Computed values

| Compound | Symmetry | Case | Functional | Remark | Result | measured |
|---|---|---|---|---|---|---|
| WRu₃O₈ (tungsten ruthenium oxide) | Immm | - | r²SCAN | - | electronic DOS in a window of about ±0.4 eV centered on the Fermi energy 0.442 states/eV per atom | - |
| Pd₃NiZn₂ intermetallic | P4/mmm | - | r²SCAN | - | electronic DOS in a window of about ±0.4 eV centered on the Fermi energy 0.488 states/eV per atom; electron spin polarization in an energy window around EF -46.68 %; maximum phonon frequency at Γ (simulation cell) 234.6 cm^-1; maximum spin magnetic moment on a single atom 0.875 Bohr magnetons | - |
| NiCo intermetallic | Fddd | - | GGA-PBEsol | doubtful: it relaxed to a cell whose proportions differ from the given one's by over 8% | electronic DOS in a window of about ±0.4 eV centered on the Fermi energy 1.156 states/eV per atom; electron spin polarization in an energy window around EF -66.81 %; maximum phonon frequency at Γ (simulation cell) 294.9 cm^-1; maximum spin magnetic moment on a single atom 1.700 Bohr magnetons | NiCo (alloy, Fm-3m): ordered moment = 1.8 μB (for Co, neutron diffuse scattering) |
| Fe₂Sb (iron antimonide) | P4/nmm | - | HSE | - | electronic DOS in a window of about ±0.4 eV centered on the Fermi energy 0.358 states/eV per atom; electron spin polarization in an energy window around EF -28.74 %; maximum spin magnetic moment on a single atom 3.157 Bohr magnetons | - |
| CdHg₃Sb₄As₄ | R3m | - | HSE | - | electronic DOS in a window of about ±0.4 eV centered on the Fermi energy 0.322 states/eV per atom | - |
| HfZr₄TiN₆ (hafnium zirconium titanium nitride) | P4mm | - | r2SCAN+D3(BJ)-ATM | - | electronic DOS in a window of about ±0.4 eV centered on the Fermi energy 0.344 states/eV per atom | - |
| palladium diarsenide | Pa-3 | - | GGA-PBEsol | - | electronic DOS in a window of about ±0.4 eV centered on the Fermi energy 0.232 states/eV per atom; modulus of rigidity (Hill average) 57.83 GPa; polycrystalline Young's modulus (Hill) 151.1 GPa; elastic stiffness coefficient c11 251.0 GPa; elastic stiffness coefficient c12 69.20 GPa; elastic stiffness coefficient c44 42.37 GPa | - |
| platinum manganese | Pmma | - | r²SCAN | - | electronic DOS in a window of about ±0.4 eV centered on the Fermi energy 0.370 states/eV per atom; maximum phonon frequency at Γ (simulation cell) 230.8 cm^-1; maximum spin magnetic moment on a single atom 4.158 Bohr magnetons | MnPt (ordered): ordered moment = 4.3 μB (for Mn, neutron diffraction) |
| Co2NiPt3Cu6 | C2/m | - | r²SCAN | - | electronic DOS in a window of about ±0.4 eV centered on the Fermi energy 0.568 states/eV per atom; electron spin polarization in an energy window around EF -43.73 %; maximum phonon frequency at Γ (simulation cell) 268.1 cm^-1; maximum spin magnetic moment on a single atom 2.037 Bohr magnetons; formation energy referenced to the R-3m phases of CoPtCu₂ and NiPtCu₂ 8.052 meV/atom | - |
| Ba2AuAgAs2 | Amm2 | - | optB86b-vdW | - | electronic DOS in a window of about ±0.4 eV centered on the Fermi energy 0.119 states/eV per atom | - |
| Sr₄PtAu intermetallic | P-1 | - | GGA-PBEsol | - | electronic DOS in a window of about ±0.4 eV centered on the Fermi energy 0.646 states/eV per atom; maximum phonon frequency at Γ (simulation cell) 126.8 cm^-1 | - |
| Ba₄Mg₂PdAuSn₄ | Imm2 | - | r²SCAN | - | electronic DOS in a window of about ±0.4 eV centered on the Fermi energy 0.737 states/eV per atom | - |
| In₃Ga₃N₂P₂As₂ | P1 | - | HSE | - | electronic DOS in a window of about ±0.4 eV centered on the Fermi energy 0.035 states/eV per atom; formation energy referenced to the Cm phases of Ga₃NPAs and In₃NPAs 61.26 meV/atom | - |
| Ti₃NbPd₈ intermetallic | C2/m | - | LDA (VWN) | - | electronic DOS in a window of about ±0.4 eV centered on the Fermi energy 0.653 states/eV per atom | - |
| TaWMo₂S₈ (tantalum tungsten molybdenum sulfide) | P3m1 | (0001) in-plane biaxial strain of +1.5%, no out-of-plane cell relaxation | LAK | - | electronic DOS in a window of about ±0.4 eV centered on the Fermi energy 0.176 states/eV per atom | - |
| Y₂Ag₂Sn intermetallic | P2/m | - | optB86b-vdW | - | electronic DOS in a window of about ±0.4 eV centered on the Fermi energy 0.695 states/eV per atom | - |
| Ba₃CaP₄As₄ | Cm | - | r²SCAN | doubtful: it relaxed to a cell whose proportions differ from the given one's by over 8% | electronic DOS in a window of about ±0.4 eV centered on the Fermi energy 0.197 states/eV per atom; modulus of rigidity (Hill average) 23.00 GPa; polycrystalline Young's modulus (Hill) 59.01 GPa; maximum phonon frequency at Γ (simulation cell) 376.2 cm^-1; formation energy referenced to the P21/m phases of BaPAs and CaPAs 26.86 meV/atom; Voigt-Reuss-Hill Poisson ratio ν_VRH 0.283 | - |
| RuGe₂ (ruthenium germanide) | I4/mcm | - | HISS | - | electronic DOS in a window of about ±0.4 eV centered on the Fermi energy 0.344 states/eV per atom; maximum phonon frequency at Γ (simulation cell) 301.8 cm^-1 | - |
| ScTiZr6Cu4 | I4mm | - | vdW-DF-cx | - | electronic DOS in a window of about ±0.4 eV centered on the Fermi energy 0.763 states/eV per atom | - |
| Fe₆Co₂NiSi₃ (iron cobalt nickel silicide) | Imm2 | - | HSE12 | - | electronic DOS in a window of about ±0.4 eV centered on the Fermi energy 0.144 states/eV per atom; electron spin polarization in an energy window around EF 49.84 %; maximum spin magnetic moment on a single atom 3.275 Bohr magnetons | - |
| Lu₃ScIn₄ intermetallic | I4/mmm | - | optPBE-vdW | - | electronic DOS in a window of about ±0.4 eV centered on the Fermi energy 0.797 states/eV per atom; formation energy referenced to the P4/mmm phases of ScIn and LuIn 6.332 meV/atom | - |
| TaIr₅ intermetallic | P2/m | - | GGA-PBEsol | - | electronic DOS in a window of about ±0.4 eV centered on the Fermi energy 0.673 states/eV per atom; maximum phonon frequency at Γ (simulation cell) 209.4 cm^-1 | - |
| Sr₂Ca₂Ru₄SiGe₃ | I4mm | (001) in-plane biaxial strain of +2.4%, no out-of-plane cell relaxation | DFT-LDA | - | electronic DOS in a window of about ±0.4 eV centered on the Fermi energy 0.419 states/eV per atom | - |
| TiRh2Ge | I4/mmm | - | r²SCAN | - | electronic DOS in a window of about ±0.4 eV centered on the Fermi energy 0.450 states/eV per atom; maximum phonon frequency at Γ (simulation cell) 312.3 cm^-1 | - |
| ZrTiZn10 | C2/m | - | SOGGA | - | electronic DOS in a window of about ±0.4 eV centered on the Fermi energy 0.412 states/eV per atom; formation energy referenced to the Cmmm phases of TiZn₅ and ZrZn₅ 6.182 meV/atom | - |
| Mg₃Y₆CuNi₂ intermetallic | Cmmm | - | HSE | - | electronic DOS in a window of about ±0.4 eV centered on the Fermi energy 0.561 states/eV per atom; maximum phonon frequency at Γ (simulation cell) 216.7 cm^-1; formation energy referenced to the P4/mmm phases of MgY₂Cu and MgY₂Ni -4.017 meV/atom | - |
| RhNiMgIn intermetallic | Pmmm | - | optB86b-vdW | - | electronic DOS in a window of about ±0.4 eV centered on the Fermi energy 0.371 states/eV per atom | - |
| 9R-barium ruthenate | R-3m | applied [1-100]–[11-20] shear of +1.8% | r²SCAN | - | electronic DOS in a window of about ±0.4 eV centered on the Fermi energy 0.588 states/eV per atom; energy difference ΔE with respect to the unstrained lattice 0.758 meV/atom; shear stress 0.965 GPa | - |
| MgNi2AsP | Fmm2 | - | r²SCAN | - | electronic DOS in a window of about ±0.4 eV centered on the Fermi energy 0.438 states/eV per atom; maximum phonon frequency at Γ (simulation cell) 394.5 cm^-1 | - |
| BaSr₃ZnCd intermetallic | Amm2 | - | r²SCAN | - | electronic DOS in a window of about ±0.4 eV centered on the Fermi energy 0.878 states/eV per atom; maximum phonon frequency at Γ (simulation cell) 113.6 cm^-1; formation energy referenced to the Cmmm phases of Ba₄ZnCd and Sr₄ZnCd 5.890 meV/atom | - |
| TiZr3Pd2 | P4mm | - | GGA-PBEsol | - | electronic DOS in a window of about ±0.4 eV centered on the Fermi energy 0.777 states/eV per atom; maximum phonon frequency at Γ (simulation cell) 264.2 cm^-1 | - |
| GaBiS | C2/m | - | DFT-LDA | - | electronic DOS in a window of about ±0.4 eV centered on the Fermi energy 0.064 states/eV per atom | - |